First-principles data

Ta2CSi (space group Pmmn, #59) (external pressure of 12 GPa) was studied in WC, where its DOS near EF (about ±0.2 eV) equals 0.520 states/eV per atom. Ti4Al2CN (space group P-3m1) was studied in PBEsol, where its volume equals 13.3 Å³ per atom. NiNaO2 (space group P-1, #2) was studied in PBEsol, where its crystallographic density Dx equals 4.820 g/cm^3, its mean distance to the closest neighbouring atom equals 2.000 angstrom, its unit cell dimension a equals 2.834 angstrom, its length of lattice vector b equals 3.027 angstrom, its c-axis lattice parameter equals 5.400 angstrom and its ⟨dNN⟩ (Ni site, 4-fold coordination) equals 1.896 angstrom. Measurements on NiNaO2 (monoclinic low-temperature form, C2/m) find a density of 4.72 g/cm³. WO3 (space group Pm-3m, #221) was studied in PBE, where its mean distance to the closest neighbouring atom equals 1.913 angstrom, its unit cell dimension a equals 3.826 angstrom and its ⟨dNN⟩ (W site, 6-fold coordination) equals 1.913 angstrom. Experiment gives it a = 3.772 Å (powder).